Formula; Symmetry; System; Theory; Remark; Result; experiment
GaSiO₃; I4₁/a; -; r2SCANh; -; magnetic moment 0.00 μB per atom; -
Ba2Ag2Sn; C2/c; (021) surface; r2SCAN+rVV10; -; work function 2.81 eV; -
GeSiTe₃; P-31m; (0001) facet; r2SCAN+D4; -; surface energy 0.14 J/m²; -
BaN₃Cl; P2₁/m; -; DFT-r2SCAN; -; "density 3.67 g/cm³; energy above competing phases 9 meV/atom; cohesive energy 4.61 eV/atom"; -
cation-ordered wurtzite WZn₃N₄; -; -; Boltzmann equation in r2SCAN; -; "share of the lattice thermal conductivity that is tunnelling between modes at 300 K by the Boltzmann equation in r2SCAN 0.48 %; ratio of the best direction's lattice thermal conductivity to the worst's at 300 K by the Boltzmann equation in r2SCAN 1.24; lattice thermal conductivity in its worst direction at 300 K by the Boltzmann equation in r2SCAN 33.02 W/(m K); mean width of the phonons, as a share of their frequency, at 300 K by the Boltzmann equation in r2SCAN 0.57 %; mean lattice thermal conductivity in r2SCAN at 300 K 37.0 W/(m K)"; -
Cd6SnO8; Fm-3m; -; DFT-r2SCAN; -; "lattice thermal conductivity along a at 300 K by the Boltzmann equation in r2SCAN 4.28 W/(m K); lattice thermal conductivity along b at 300 K by the Boltzmann equation in r2SCAN 4.28 W/(m K); lattice thermal conductivity along c at 300 K by the Boltzmann equation in r2SCAN 4.28 W/(m K); free path beyond which half of the heat is carried at 300 K by the Boltzmann equation in r2SCAN 48.7 nm; mean lattice thermal conductivity with one isotope of each element at 300 K by the Boltzmann equation in r2SCAN 4.31 W/(m K); share of the heat-carrying phonons' scattering that is by four-phonon collisions at 300 K by the Boltzmann equation in r2SCAN 9.6 %"; -
V₂FeO₆; C2/m; -; HSE06, on the structure from r2SCAN+U; -; electronic permittivity 5.08; -
ordered AgIn₀.₅Ga₀.₅O₂; P-3m1; -; DFT-r2SCAN; -; "density 7.23 g/cm³; energy above competing phases 49 meV/atom; cohesive energy 4.08 eV/atom"; -
thallium tantalum selenide; I-43m; -; HSEsol; without LO-TO splitting; highest zone-center phonon 282 cm⁻¹; -
calcite-type vanadium borate; -; -; r2SCAN+U+rVV10; -; magnetic moment 0.40 μB per atom; saturation moment per atom = 0.362 μB (single crystal, static magnetisation)
RhFe₃; P4/mmm; (112) facet; DFT-r2SCAN; -; work function 4.22 eV; -
Al₅Pt₃Tb₂; Cmc2₁; -; DFT-r2SCAN; -; "spread of the superconducting gap over the Fermi surface in r2SCAN 53 %; coherence length without defects in r2SCAN 416 nm; London penetration depth without defects in r2SCAN 69 nm; product of λ and the phonons' mean square energy 168 meV²; logarithmic mean energy of the phonons that couple in r2SCAN 11.7 meV"; -